Computed values

| crystal | space group | system | theory | remark | result | experiment |
|---|---|---|---|---|---|---|
| MgZnF₄ | Cmmm | - | DFT (PBE) | - | V/N 11.8 Å^3/atom | - |
| Hf₅ZrC₂N₄ | Cmmm | - | DFT (PBE) | - | V/N 12.0 Å^3/atom | - |
| chalcopyrite ZGP | I-42d | - | PET-OMat-S+D3(BJ) (machine-learned potential) | - | enthalpy of formation -0.20 eV per atom | formation enthalpy -96.7 kJ/mol |
| Co₂IrAl₃ | P-3m1 | - | DFT (PBEsol) | - | Voigt–Reuss–Hill shear modulus 111.7 GPa; Young's modulus (Voigt–Reuss–Hill average) 284.6 GPa; max. Γ phonon freq. (computed cell) 388.1 cm^-1; direction-averaged Drude plasma frequency 4.166 eV; Drude plasma frequency for light polarized in the basal plane 4.176 eV; ħω_p,c 4.146 eV | - |
| SnO2 | - | (100) film, about 11 Å thick | DFT (PBEsol) | - | electron affinity (EA) 6.49 eV | - |
| MgCdSSe | Pmm2 | neutral Cd vacancy defect (Vac_Cd), supercell of 32 atoms | DFT (PBEsol) | - | computed largest energy gap near the Fermi level 1.254 eV; computed HOMO-LUMO gap 1.254 eV | - |
| In₄PAs₂Sb | Pmm2 | neutral P on the Sb site (P_Sb), supercell of 32 atoms | DFT (PBE) | - | avg. 1NN radial relaxation around the defect (+ outward, − inward) -0.202 angstrom; maximum host-atom displacement 0.203 angstrom | - |
| Ga₆P₅As | P3m1 | neutral As on the Ga site (As_Ga) (site 2 of 6), supercell of 36 atoms | DFT-LDA | - | computed largest energy gap near the Fermi level 0.408 eV; computed HOMO-LUMO gap 0.408 eV | - |
| NiFe(001) surface | Pmma | film thickness 8.6 Å | EAM (force field) | - | specific surface energy 1.57 J/m² | - |
| ZrTiTe₄ | P2/m | two-dimensional (2D) nanosheet, number of layers: 3 | PBE+D3(BJ) | doubtful: the k-mesh, or the interpolation on it, may be too coarse | electronic DOS in a window of about ±0.2 eV centered on the Fermi energy 0.354 states/eV per atom | - |
| rutile germanium oxide(110) surface | - | film thickness 6.3 Å | PBEsol+D3(BJ) | - | computed energy band gap 1.77 eV | bulk GeO2 (rutile, P42/mnm): band gap 4.6 eV (single crystal, spectroscopic ellipsometry) |
| Ge₇Si₅ | P3m1 | Sb substituting for Si (Sb_Si) (site 4 of 5), 1 of 15 replaced | DFT (PBE) | - | cell parameter a 4.000 angstrom; unit-cell parameter c 19.75 angstrom; mean distance between the dopant and its 4 nearest neighbours 2.652 angstrom; ΔV_atom/V_atom 2.054 % | - |